According to PET-OMAD-S (machine-learned potential), SrSnBi2 [I4/mmm] (uniaxial strain ε = +1.6% along [110]) has a volume per atom of 30.2 Å³ per atom.

At the rigid-ion Morse (force field) level, ordered Mg0.25Zn0.75O [Amm2] ((010)-plane biaxial strain: -3.6%) shows a volume per atom of 11.9 Å³ per atom.

When Rb2SnCl6 (Fm-3m) is measured, the volume is 28.94 Å³/atom (diffraction). At the PET-MAD-S 1.6 (machine-learned potential) level, vacancy-ordered double perovskite Rb2SnCl6 [Fm-3m] shows a volume per atom of 29.1 Å³ per atom.

According to LDA, WBC [P-6m2] has a volume per atom of 8.8 Å³ per atom.

According to PBEsol, ordered Sn0.5Ge0.5Te [R-3m] ((11-20)-plane biaxial strain: +2%) has a volume per atom of 29.1 Å³ per atom.

According to r2SCAN, hexagonal niobium diboride (uniaxial strain ε = +1.5% along [1-100]) has a volume per atom of 9.3 Å³ per atom.

When Co3Sn2S2 (R-3m) is measured, the volume is 15.54 Å³/atom (diffraction). At the PBE level, Co3Sn2S2 [R-3m] (antiferromagnetic order between adjacent (0001) planes) shows a volume per atom of 15.8 Å³ per atom.

In the lab, GeSe (Pnma) shows a volume of 22.57 Å³/atom (diffraction). According to r2SCAN+rVV10, rock-salt GeSe [Fm-3m] has a volume per atom of 21.9 Å³ per atom.